Computed values

At the DFT-r2SCAN level, spinel CoCr2O4 (space group Fd-3m) shows a net magnetic moment μ of 0.43 μB per atom. In the lab, CoCr2O4 (Fd-3m) shows a saturation moment per atom of 0.01143 μB (normal cubic spinel, single crystal, magnetometry). At the r2SCAN+rVV10 level, rock-salt CaS (space group Fm-3m) shows a net magnetic moment μ of 0.00 μB per atom. According to DFT-r2SCAN, hexagonal NaNi<sub>2</sub>SnTe<sub>2</sub> (space group P-6m2) has a net magnetic moment μ of 0.00 μB per atom. According to r2SCAN+rVV10, monoclinic K<sub>2</sub>VSbSe<sub>2</sub>S<sub>3</sub> (space group Pm) has a net magnetic moment μ of 0.00 μB per atom. At the DFT-r2SCAN level, Li3Sc5Co4 (space group P4/mmm) shows a net magnetic moment μ of 0.11 μB per atom. According to DFT-r2SCAN, hexagonal Sc<sub>2</sub>Os<sub>3</sub>Al (space group P6<sub>3</sub>/mmc) has a net magnetic moment μ of 0.00 μB per atom. At the DFT-PBEsol level, CsZr8W44Bi8 (space group P4/mmm) shows a net magnetic moment μ of 0.00 μB per atom. According to DFT-r2SCAN, tetragonal CaIr<sub>2</sub>Al<sub>2</sub> (space group I4/mmm) has a net magnetic moment μ of 0.00 μB per atom. At the DFT-r2SCAN level, trigonal CoPt (space group P-3m1) shows a net magnetic moment μ of 0.00 μB per atom. Experimentally, CoPt (CuAu type, P4/mmm) has a saturation moment per atom of 1 μB (0 K, ordered state). At the DFT-HSE06 level, monoclinic Li<sub>3</sub>Cu<sub>3</sub>Zn<sub>2</sub>Al<sub>6</sub>SeS<sub>13</sub> (space group P2) shows a net magnetic moment μ of 0.00 μB per atom. At the DFT-r2SCAN level, rhombohedral ZrTiN<sub>2</sub> (space group R-3m) shows a net magnetic moment μ of 0.00 μB per atom. At the DFT-r2SCAN level, HfZrSi2Se2 (space group P4mm) shows a net magnetic moment μ of 0.00 μB per atom. According to DFT-r2SCAN, PbHg10Ge4Te20 (space group I-4) has a net magnetic moment μ of 0.00 μB per atom. At the DFT-HSE06 level, rhombohedral AgSiBO<sub>4</sub> (space group R3c) shows a net magnetic moment μ of 0.00 μB per atom. According to DFT-PBEsol, tetragonal PbCu<sub>16</sub>Be<sub>7</sub>Ge<sub>7</sub>SiSe<sub>32</sub> (space group P-42m) has a net magnetic moment μ of 0.00 μB per atom. According to DFT-r2SCAN, TiB (space group Cmmm) has a net magnetic moment μ of 0.00 μB per atom.